WC predicts that 15R-silicon carbide (under uniaxial strain of +1% in the [0001] direction, other dimensions fixed) has a calculated bandgap of 1.8 eV. Measurements on unstrained SiC (15R, R3m) find a band gap of 3.0 eV (indirect).
MACE-MPA-0 (machine-learned potential) predicts that open-framework silicon (Si24) (space group Cmcm) has a bulk modulus of 73 GPa. In the lab, it shows a bulk modulus of 91 GPa (powder, synchrotron X-ray diffraction in a diamond anvil cell).
SCAN gives ordered Sc0.5In0.5N (space group Pmm2) (under biaxial strain of +1.5% in the (001) plane, other dimensions fixed) an electron band mass of 0.20 mₑ.
LDA gives La2MnCoSi2 (lanthanum manganese cobalt silicide) (space group P-4m2) ((001) in-plane biaxial strain of +2%) a magnetization M of 0.0 μB per atom.
PET-MAD-S 1.6 (machine-learned potential) gives Ta2NbWO8 (tantalum niobium tungsten oxide) (space group Imm2) a bulk modulus of 249 GPa.
PBE gives Sr2Cd4TlIn (space group R-3m) (remark: doubtful: it includes the strain energy of another functional's geometry) a formation energy per atom of -0.2 eV atom⁻¹.
HSEsol gives W2SSe2Te (space group P3m1) (P3m1-ordered, unlike-pair fraction 17%) (remark: doubtful: a label or description may not fit the structure that was computed) a calculated bandgap of 0.4 eV.
PBEsol gives a nanosheet of TiCrCl6 (titanium chromium chloride) a magnetization M of 0.5 μB per atom.